Computed values

crystal; symmetry; case; functional; remark; computed band gap Eg [eV]; expt.
Cs2LiSbCl6; Fm-3m; -; r2SCAN meta-GGA; -; 3.3; -
ScTe2; Immm; -; HSE06 hybrid DFT; -; 0.0; -
tin sesquiselenide; #164; -; HSE06 hybrid DFT; -; 0.0; -
bismuth tungstate; #12; -; HSE06 hybrid DFT; -; 3.2; -
potassium tetrafluoroargentate(III); #140; -; r2SCAN meta-GGA; -; 2.2; -
Al2Ag2SeS3; #5; -; r2SCAN+rVV10; -; 2.3; -
halite (sodium chloride); -; -; GW (G0W0 from r2SCAN); -; 8.6; band gap 8.5 eV
Sr2BN2Cl; Pnma; -; DD-RSH-CAM with spin-orbit coupling; -; 5.2; -
scandium phosphide (Sc3P2); #62; treated as non-magnetic; r2SCAN meta-GGA; -; 0.0; -
NaAsTe2; #15; -; r2SCAN+rVV10; -; 0.7; -
δ-Ni3Nb; -; -; r2SCAN meta-GGA; -; 0.0; -
cesium titanium sulfide (Cs2TiS3); #63; -; HSE06 hybrid DFT; -; 2.3; -
Nd5Ru19P12; P-62m; -; r2SCAN meta-GGA; 4f levels left out; 0.0; -
strontium calcium oxide (SrCa2O3); #164; -; HSE06 hybrid DFT; -; 5.0; -
AgMgPO4; Cmcm; -; r2SCAN meta-GGA; -; 2.5; -
rubidium lead oxide (Rb2Pb2O3); #199; -; HSEsol; -; 2.4; -